CO$_{2}$ (Pa-3)
functional: DFT (LDA)
volume: 12.4 Å³ per atom
measured: volume 14.82 Å³/atom (150 K, diffraction)

Ge$_{2}$H$_{12}$B$_{2}$N$_{2}$ (P2$_{1}$/c), at p = 1 GPa
functional: rVV10
volume: 8.9 Å³ per atom

Sr$_{3}$PtIn$_{3}$Sn$_{2}$ (P-62m)
functional: DFT-r2SCAN
volume: 27.8 Å³ per atom

ordered Hf$_{0.25}$Zr$_{0.75}$TiGe (Amm2), (010)-plane biaxial strain: -2.4%
functional: PET-OMat-S (machine-learned potential)
volume: 17.4 Å³ per atom

ordered In$_{0.5}$Ga$_{0.25}$Al$_{0.25}$P (R3m), (0001)-plane biaxial strain: +1.6%
functional: PET-OMAD-S (machine-learned potential)
volume: 23.3 Å³ per atom

Fe$_{4}$Co$_{5}$ (I4/mmm)
functional: DFT-HSE06
volume: 11.8 Å³ per atom

Au$_{2}$AgIn (I4/mmm)
functional: DFT-r2SCAN
volume: 18.4 Å³ per atom

V$_{2}$CoIrSi$_{2}$ (P-4m2), +2% uniaxial deformation along [110]
functional: PET-MAD-S 1.6 (machine-learned potential)
volume: 14.5 Å³ per atom